How well do first-principles methods describe C2HO2Cl3 (P21/c)?

Volume
- calculated, r2SCAN+rVV10: 17.1 Å³/atom
- expt.: 17.98 Å³/atom (105 K, diffraction)